formula; space group; system; theory; remark; result; expt.
PbCdSe2; R-3m; -; DFT (r2SCAN); -; "lattice constant a 4.194 Å; c-axis length 20.56 Å; mass density 7.595 g/cc; mean distance to the closest neighbouring atom 2.921 Å; minimum first-shell coordination distance d_min of Pb 3.067 Å; d_max from Pb to its first coordination shell 3.067 Å"; -
Ni-Al compound Ni5Al; No. 65; -4.5% uniaxial strain along [001]; DFT (r2SCAN); -; "lattice constant a 3.588 Å; b lattice parameter 10.71 Å; c-axis length 3.346 Å; mass density 8.279 g/cc; mean distance to the closest neighbouring atom 2.432 Å; minimum first-shell coordination distance d_min of Ni 2.423 Å"; -
sodium zirconium bismuth telluride NaZr2BiTe2; No. 166; at 4.5 GPa; DFT (r2SCAN); -; "lattice constant a 4.115 Å; c-axis length 31.92 Å; mass density 7.127 g/cc; mean distance to the closest neighbouring atom 2.937 Å; minimum first-shell coordination distance d_min of Na 3.067 Å; d_max from Na to its first coordination shell 3.067 Å"; -
H3F2; P1; at 6 GPa; r2SCAN+D3(BJ); -; "lattice constant a 3.331 Å; mass density 1.882 g/cc; minimum first-shell coordination distance d_min of H 0.737 Å; volumetric change -35.06 %"; -
Hf2TaVS4Se4; C2/m; -; r2SCAN+D3(BJ); -; "lattice constant a 12.04 Å; b lattice parameter 7.164 Å; c-axis length 8.586 Å; mass density 6.416 g/cc; mean distance to the closest neighbouring atom 2.507 Å; angle between the a and c axes of the conventional cell 133.8 deg"; -
Cu2GeSSe2; No. 36; -; DFT (r2SCAN); -; "lattice constant a 11.58 Å; b lattice parameter 6.660 Å; c-axis length 6.350 Å; mass density 5.288 g/cc; mean distance to the closest neighbouring atom 2.300 Å; minimum first-shell coordination distance d_min of Se 2.350 Å"; -
face-centered cubic palladium; -; -; DFT (r2SCAN); -; "lattice constant a 3.914 Å; mass density 11.79 g/cc; mean distance to the closest neighbouring atom 2.767 Å; minimum distance from Pd to any other atom 2.767 Å"; a = 3.882 Å (fcc, 293 K), density 12 g/cm³ (at STP)
Ti-Rh-Al compound TiRh2Al3; No. 123; -; DFT (r2SCAN); -; "lattice constant a 2.942 Å; c-axis length 9.837 Å; mass density 6.525 g/cc; mean distance to the closest neighbouring atom 2.611 Å; Ti–neighbour distance averaged over the 12 closest atoms 2.859 Å"; -
magnesium zinc oxide MgZnO2; No. 187; at 8 GPa; DFT (r2SCAN); -; "lattice constant a 3.418 Å; c-axis length 4.204 Å; mass density 4.752 g/cc; mean distance to the closest neighbouring atom 1.973 Å; minimum first-shell coordination distance d_min of O 1.973 Å; d_max from O to its first coordination shell 2.102 Å"; -
I8BrCl3; No. 1; -2.25% biaxial strain in the (100) plane; r2SCAN+D3(BJ); -; "lattice constant a 7.342 Å; b lattice parameter 7.138 Å; c-axis length 9.372 Å; mass density 4.223 g/cc; mean distance to the closest neighbouring atom 2.661 Å; minimum first-shell coordination distance d_min of I 2.405 Å"; -
OsO4; I-42m; -; HSE06+D3; -; "lattice constant a 4.678 Å; c-axis length 8.099 Å; mass density 4.763 g/cc"; OsO4 (C2/c): density 5.1 g/cm³
titanium tungsten silicide TiWSi4; No. 22; -; DFT (r2SCAN); -; "lattice constant a 4.656 Å; b lattice parameter 8.262 Å; c-axis length 8.519 Å; mass density 6.973 g/cc; mean distance to the closest neighbouring atom 2.501 Å"; -
Ga4TeS3; No. 156; -2.25% biaxial strain in the (0001) plane; r2SCAN+D3(BJ); -; "lattice constant a 3.627 Å; mass density 4.561 g/cc; mean distance to the closest neighbouring atom 2.377 Å; minimum first-shell coordination distance d_min of Ga 2.338 Å; d_max from Ga to its first coordination shell 2.552 Å"; -
Hf-Pd-Cu compound Hf4PdCu; No. 123; -; DFT (r2SCAN); -; "lattice constant a 3.198 Å; c-axis length 11.10 Å; mass density 12.94 g/cc; mean distance to the closest neighbouring atom 2.857 Å"; -
L12 Ni3Ge; -; -; DFT (r2SCAN); -; "lattice constant a 3.533 Å; mass density 9.368 g/cc; mean distance to the closest neighbouring atom 2.498 Å; minimum first-shell coordination distance d_min of Ge 2.498 Å; d_max from Ge to its first coordination shell 2.498 Å"; a = 3.572 Å
Co-Pt-Cu compound CoPtCu; No. 44; -; DFT (PBEsol); -; "lattice constant a 2.664 Å; b lattice parameter 3.610 Å; c-axis length 7.768 Å; mass density 14.12 g/cc; mean distance to the closest neighbouring atom 2.561 Å"; -
Ta-W-Mo compound Ta3W2Mo; No. 10; -; DFT (r2SCAN); -; "lattice constant a 2.820 Å; b lattice parameter 4.566 Å; c-axis length 7.823 Å; mass density 16.59 g/cc; mean distance to the closest neighbouring atom 2.714 Å; angle between the a and c axes of the conventional cell 90.94 deg"; -
HfSn2PtS8; C2/m; -; hybrid DFT (HSE06); -; "lattice constant a 12.48 Å; b lattice parameter 7.386 Å; c-axis length 7.122 Å; mass density 5.276 g/cc; mean distance to the closest neighbouring atom 2.459 Å; angle between the a and c axes of the conventional cell 123.7 deg"; -
Ti-V-W compound TiV4W; No. 216; -; DFT (r2SCAN); -; "lattice constant a 6.999 Å; mass density 8.436 g/cc; mean distance to the closest neighbouring atom 2.613 Å"; -
AgF2H; P63/mmc; -; DFT (r2SCAN); doubtful: two programs disagree under PBEsol; "lattice constant a 3.712 Å; c-axis length 9.369 Å"; -
Hf2GaSb3; P-4m2; at 3 GPa; DFT (r2SCAN); -; "lattice constant a 3.873 Å; c-axis length 8.605 Å; mass density 10.19 g/cc; mean distance to the closest neighbouring atom 2.874 Å"; Hf2GaSb3 (P-4m2) at ambient pressure: a = 3.898, c = 8.627 Å (X-ray powder diffraction)
magnesium telluride (MgTe); No. 136; at 2 GPa; DFT (PBEsol); -; "lattice constant a 7.509 Å; c-axis length 4.654 Å; mass density 3.845 g/cc; mean distance to the closest neighbouring atom 2.724 Å; minimum first-shell coordination distance d_min of Mg 2.724 Å; d_max from Mg to its first coordination shell 2.761 Å"; MgTe (phase not stated) at ambient pressure: density 3.86 g/cm³ (hexagonal)
Mg2GeO4; Imma; at 4 GPa; DFT (r2SCAN); -; "lattice constant a 5.777 Å; b lattice parameter 11.68 Å; c-axis length 8.303 Å; mass density 4.392 g/cc; mean distance to the closest neighbouring atom 1.852 Å; minimum first-shell coordination distance d_min of O 1.748 Å"; Mg2GeO4 (olivine, Pnma) at ambient pressure: density 4.018 g/cm³ (298 K)
ZrAu2Ga; I4/mmm; -; DFT (r2SCAN); -; "lattice constant a 4.296 Å; c-axis length 7.877 Å; mass density 12.68 g/cc; mean distance to the closest neighbouring atom 2.914 Å"; -